Computed values

PbGeP2 [No. 160] by rev-vdW-DF2 (remark: doubtful: the gap is so narrow that the bands may be crossed or inverted) => computed minimum direct band gap 0.220 eV
aluminium phosphate (AlPO4) [No. 186], (0001) biaxial strain, ε_∥ = +2.4%, ε_⊥ = 0 by HSE06@PBE => computed minimum direct band gap 6.872 eV
cubic K2SnBr6 [Fm-3m] by PBE => computed minimum direct band gap 0.958 eV
InGaAl2N4 [No. 111] by revPBE => computed minimum direct band gap 1.752 eV
ordered Zr0.5Ti0.5O2 [No. 119], -0.8% biaxial strain parallel to (001) by r²SCAN => computed minimum direct band gap 2.944 eV; vs lab value: unstrained Zr0.5Ti0.5O2 (alloy, Pbcn): band gap 3.65 eV (diffuse reflectance at room temperature)
MgZn7S6Se2 [No. 156], +1.5% biaxial strain parallel to (0001) by HSE06 => computed minimum direct band gap 2.754 eV
ordered Cd0.5Zn0.5Te [No. 156] by GW (G₀W₀@PBE) => computed minimum direct band gap 1.615 eV
BaTiO3 [Amm2], +2.4% biaxial strain in the (001) plane, other dimensions held by GW (G₀W₀@PBE) => computed minimum direct band gap 4.315 eV; vs lab value: unstrained BaTiO3 (P4mm): smallest direct gap 3.05 eV (298 K, optical absorption)
orthorhombic ZnSiN2 [Pna21], at 20 GPa by HSE06@PBE => computed minimum direct band gap 5.856 eV
RbReO4 [I41/a] by PBE => computed minimum direct band gap 4.322 eV
AlBN2 [No. 156], -2% biaxial strain parallel to (0001) by GW (G₀W₀@PBE) => computed minimum direct band gap 6.207 eV
ordered CdSe0.5S0.5 [No. 115] by PBEsol => computed minimum direct band gap 0.684 eV
wurtzite GaP [P63mc], +1% uniaxial strain along [1-100] by PW91 => computed minimum direct band gap 1.268 eV; vs lab value: GaP (P63mc): band gap 2.19 eV (nanostructure, film, 10 K, photoluminescence excitation)
4H-silicon carbide, initial space group P63mc by HSE06 => computed minimum direct band gap 4.363 eV; vs lab value: SiC (3C, F-43m): smallest direct gap 6.0 eV (298 K)
P2TaNbO8 [No. 6] by optB88-vdW => computed minimum direct band gap 1.909 eV
potassium trifluorozincate fluoroperovskite, uniaxial [001] strain of -2.4% by r²SCAN => computed minimum direct band gap 6.691 eV
SnPtS2Se2, sheet, +2% uniaxial strain in its plane, at right angles to a shortest lattice vector by PBE0@PBE => computed minimum direct band gap 2.609 eV
Ba2PbO4 [I4/mmm], on the lattice of Ba2SnO4 by vdW-DF => computed minimum direct band gap 1.310 eV
CsCl-type cesium bromide [No. 221], pressure: 1.5 GPa by r2SCAN+D3(BJ) => computed minimum direct band gap 5.290 eV; vs lab value: CsBr (Pm-3m) at ambient pressure: band gap 7.3 eV
lutetium trifluoride (LuF3) [No. 164] by GW (G₀W₀@PBE) (remark: doubtful) => computed minimum direct band gap 7.557 eV
K2Sb2Al2O7 [No. 164], applied [1-100]–[0001] shear of +3.6% by r2SCAN+D3(BJ)-ATM => computed minimum direct band gap 4.000 eV
paraelectric LN [No. 167] by HSE06@PBE => computed minimum direct band gap 4.603 eV; vs lab value: LiNbO3 (R3c): smallest direct gap 4.0 eV (single crystal, 298 K, direct transition)
In3GaP4 [P-43m] by GW (G₀W₀@PBEsol) => computed minimum direct band gap 1.345 eV; vs lab value: In0.75Ga0.25P (P63mc): band gap 1.6 eV (nanostructure, 10 K, photoluminescence assigned to band-to-band emission)
InGa5P6 [R3] by PBE => computed minimum direct band gap 1.308 eV
rhombohedral double perovskite Ba2BiSbO6, -0.8% biaxial strain parallel to (10-10) by HSE06@PBE => computed minimum direct band gap 4.096 eV
Ba2ZnO3 [No. 15] by PBE0@PBE => computed minimum direct band gap 5.430 eV
NaAgGeO3 [No. 25] by PBE0@PBE => computed minimum direct band gap 2.826 eV
CdI2-type zirconium diselenide, at the lattice parameters of SnSe2 by HSE06 => computed minimum direct band gap 1.553 eV; vs lab value: unstrained ZrSe2 (P-3m1): smallest direct gap 1.61 eV
LiBGeO4 [No. 82], applied [110]–[001] shear of +4.5% by HSE06@PBE => computed minimum direct band gap 6.651 eV
Al2PSb [R3m] by PBEsol => computed minimum direct band gap 0.421 eV
Cs3HBr2 [No. 187] by HSE03 => computed minimum direct band gap 3.741 eV
AlGaS3 [No. 12] by HSE06@PBE => computed minimum direct band gap 1.842 eV